With PET-OMat-S (machine-learned potential), we obtain for Mg₂PtPd (Fm3̄m, no. 225) a V/N of 16 Å^3/atom. Calculations on Cu₂SeP (R3̄m, no. 166) with MACE-MPA-0 (machine-learned potential) yield a V/N of 16 Å^3/atom. Calculations on Ga₅AlN₆ (P31m, no. 157) (-2% [112̄0] uniaxial strain) with PBE yield a V/N of 11 Å^3/atom. With PBE, we obtain for TbFe2Al10 (Cmcm) a V/N of 16 Å^3/atom. Calculations on Sr2ZrSnO6 (P4mm) with rigid-ion Morse (force field) yield a V/N of 14 Å^3/atom. With PET-OMat-S (machine-learned potential), we obtain for CsGaRe₂O₆ (P4/mmm, no. 123) ((001) in-plane biaxial strain of -3%) a V/N of 13 Å^3/atom. Calculations on BaPd5 (P6/mmm) with LDA yield a V/N of 18 Å^3/atom. Calculations on Sr₃ZrHfTiO₉ (Amm2, no. 38) ((100) in-plane biaxial strain of -0.75%) with LDA yield a V/N of 13 Å^3/atom. With PET-OMat-S (machine-learned potential), we obtain for EuGaO₃ (C2/m, no. 12) (+0.8% [100] uniaxial strain) a V/N of 14 Å^3/atom. With PBE, we obtain for Sr2GaTaO6 (Fm-3m) (+3% biaxial strain in the (110) plane) a V/N of 13 Å^3/atom. As measured, unstrained Sr2GaTaO6 (I4/m) has a volume of 12.27 Å³/atom (298 K, diffraction). Calculations on GeSb₄Te₄ (P3̄m1, no. 164) with r2SCAN+rVV10 yield a V/N of 31 Å^3/atom. Calculations on NaCoCl3 (Cmcm) (+1.6% biaxial strain in the (001) plane) with PBEsol yield a V/N of 20 Å^3/atom. Calculations on CdIn2 (Fm-3m) with SevenNet-0 (machine-learned potential) yield a V/N of 28 Å^3/atom. Calculations on ordered Sn₀.₅Ge₀.₅Se₀.₇₅Te₀.₂₅ (Pm, no. 6) ((001) in-plane biaxial strain of +1.5%) with rev-vdW-DF2 yield a V/N of 28 Å^3/atom. Calculations on Ta₄FeTe₄Se₄ (F4̄3m, no. 216) with r2SCAN (remark: not the ground state) yield a V/N of 25 Å^3/atom. With r2SCAN, we obtain for β-strontium disilicide (-1.2% [001] uniaxial strain) a V/N of 23 Å^3/atom. Experiment gives unstrained SrSi2 (I41/amd) a volume of 22.63 Å³/atom (diffraction). With LDA, we obtain for ordered Sn₀.₁₂₅Si₀.₈₇₅ (Pm, no. 6) a V/N of 21 Å^3/atom. Calculations on K₂Te₃ (potassium tritelluride) (Pnma, no. 62) ((001) in-plane biaxial strain of +2.25%) with PBE yield a V/N of 40 Å^3/atom. When unstrained K2Te3 (Pnma) is measured, the volume is 38.32 Å³/atom (diffraction). Calculations on MnFe₂ (C2/m, no. 12) ((010) in-plane biaxial strain of -1.6%) with PBEsol yield a V/N of 10 Å^3/atom. Calculations on Pb₂TiSnO₆ (Pmm2, no. 25) with MACE-MPA-0 (machine-learned potential) yield a V/N of 14 Å^3/atom. Calculations on Mg2AsI (R3m) (-1.5% biaxial strain in the (0001) plane) with PET-OMAD-S (machine-learned potential) yield a V/N of 31 Å^3/atom. With PBEsol, we obtain for WTi₃O₈ (P2/m, no. 10) (at a pressure of 5 GPa) a V/N of 10 Å^3/atom. With r2SCAN, we obtain for SnSi5C6 (P3m1) a V/N of 11 Å^3/atom. With LDA, we obtain for VWCN (Pmn2₁, no. 31) a V/N of 9 Å^3/atom.